Compound; Symmetry; System; Functional; Result; lab value
MgIn2Se2S2; R-3m; -; r²SCAN+rVV10; energy of the cheapest swap of two unlike atoms 0.06 eV; -
Lu5Si4; P4_12_12, No. 92; -; r²SCAN; "density 8.63 g/cm³; energy above competing phases 20 meV/atom; cohesive energy 5.27 eV/atom; states at Fermi level 0.54 per eV per atom"; Lu5Si4 (phase not stated): density = 8.658 g/cm³ (X-ray)
K2GeTe3; C2/m, No. 12; -; r²SCAN; formation energy -0.74 eV/atom; -
GdRuO4; C2/c, No. 15; -; r²SCAN+rVV10; "largest atomic moment 6.84 μB; magnetisation 0.00 T; lead of parallel spins over the best other order -26 meV per magnetic atom"; -
mullite-type Bi2Al4O9; -; -; r²SCAN, at 300 K with vibrations; volume at 300 K with vibrations by r2SCAN 12.05 Å³ per atom; volume = 11.91 Å³/atom (300 K, diffraction)
Ta31Bi; Fm-3m, No. 225; without spin polarization; r²SCAN; volume 18.2 Å³/atom; -
RaCa7Nb8O24(O2)4; P1, No. 1; -; r²SCAN; volume 14.5 Å³/atom; -
La27Pt17Sn; P1, No. 1; (001) face; r²SCAN; surface energy 0.82 J/m2; -